DFT results

AuGa5Ru4 in P4/mmm, no. 123 was studied in PET-MAD-S 1.6 (machine-learned potential) (remark: without LO-TO splitting), where its top optical phonon equals 235 cm⁻¹.
hcp copper (biaxial ε∥ = +1.5%, (0001) plane) was studied in MACE-MPA-0 (machine-learned potential), where its volume equals 12.3 Å³ per atom. In the lab, unstrained Cu (Fm-3m) shows a volume of 11.81 Å³/atom (diffraction).